Calculated properties

Within DFT (r2SCAN), Pt2RhSi(131) surface in Cmcm is found to have a workfunction of 5.29 eV.
Within DFT (r2SCAN), GdScO2 in R-3m is found to have a formation energy from the elements of -3.10 eV/atom.
Within DFT (r2SCAN), NbW2B(170) surface in Cmcm is found to have a workfunction of 4.71 eV.
Within DFT (r2SCAN), CsLuO2 in P63/mmc is found to have a formation energy from the elements of -2.85 eV/atom.
Ca3DyS4 in Pmmm was studied in DFT (r2SCAN) (remark: 100% if the elements aren't told apart), where its percentage of total facet area from the dominant form in the equilibrium morphology equals 67 %.
Within DFT (r2SCAN), Ni2H in Pbcn is found to have a bulk modulus B of 208 GPa.
LiSi2BO6 in I-42d was studied in DFT (r2SCAN), where its bulk modulus B equals 73 GPa.
Mg2RhSnSbO8(100) surface in C2 (slab: large) was studied in the study of adsorption in HSE06 (starting from r²SCAN's structures), where its adsorption energy E_ads of OH calculated with the HSE06 hybrid functional equals 1.80 eV.
ScSiTe in P4/nmm was studied in r²SCAN+rVV10, where its ρ_calc equals 5.25 g/cm³, its cohesion energy equals 4.66 eV/atom and its DOS at the Fermi level equals 0.45 per eV per atom.
Within RPBE, Cs3HgCl5(100) surface in I4/mcm (remark: relaxed again to an a axis 10% longer than its try's) is found to have a ΔE_OH* (RPBE) of 2.11 eV.
TeF6 in R-3 was studied in r²SCAN+rVV10, where its self-trapped hole level depth equals 3.34 eV and its self-trapping energy of the hole polaron equals 1.06 eV.
Within DFT (r2SCAN), Pa2U2Hf5P10(001) surface in P-1 is found to have a surface energy γ of 1.43 J/m².
Within hybrid DFT (HSE06), RbBa2IO6 in R-3 is found to have a calculated minimum direct energy gap of 5.02 eV and a bandgap calculated with spin–orbit coupling (SOC) of 4.66 eV.
PbSiC2 in Pna21 was studied in DFT (r2SCAN), where its volume equals 13.8 A^3/atom.
Within hybrid DFT (HSE06), orthorhombic antiperovskite Ba3SiO (carriers: electrons) is found to have a minimum eigenvalue of the electron effective mass tensor at the HSE06 level of 0.23 m0, a HSE06 conduction-band effective mass in the heavy-mass direction of 0.86 m0, an assured m*_DOS,e (HSE06) of 0.40 m0, a HSE06 Fermi surface complexity factor for electrons of 1, an assured Nv*K* for electrons (HSE06) of 1 and a minimum same-k energy spacing from the lowest conduction band to the next near the conduction band minimum in HSE06 of 0.13 eV.
Within DFT (r2SCAN), γ-brass Co2Zn11 is found to have a volume of 13.3 A^3/atom. Experiment gives Co2Zn11 (I-43m) a volume of 13.86 Å³/atom (296 K, diffraction).
K3BaSrBi3S8 in R-3m was studied in r²SCAN+rVV10, where its bulk modulus B equals 47 GPa.
BeAl2C2 in I-42d was studied in HSE06 with spin-orbit coupling, where its Eg,dir − Eg (HSE06+SOC) equals 0.00 eV and its decrease in the HSE06 bandgap on including SOC equals 0.00 eV.
Within DFT (r2SCAN), Co8NiCu6 in P-3m1 is found to have a ρ_calc of 9.14 g/cm³, a ΔE vs. competing phases of 13 meV/atom, a cohesion energy of 4.38 eV/atom and a DOS at the Fermi level of 0.56 per eV per atom.
SrMg16Zn15Te32 in P-42m was studied in HSEsol, where its volume equals 31.1 A^3/atom.
Zn2TiON2 in Cmc21 was studied in hybrid DFT (HSE06), where its calculated minimum direct energy gap equals 2.46 eV, its ρ_calc equals 5.06 g/cm³ and its ΔE vs. competing phases equals 72 meV/atom.
Within r²SCAN+rVV10, CdZn2Cl5 in C2/m is found to have a shear modulus G of 10 GPa and a Young's modulus of 25 GPa.
Within DFT (r2SCAN), CrIr3 in Pm-3m is found to have a formation energy from the elements of -0.25 eV/atom.
Within DFT (LDA), LaGaN in P4/nmm is found to have a magnetic moment of 0.00 μB/atom.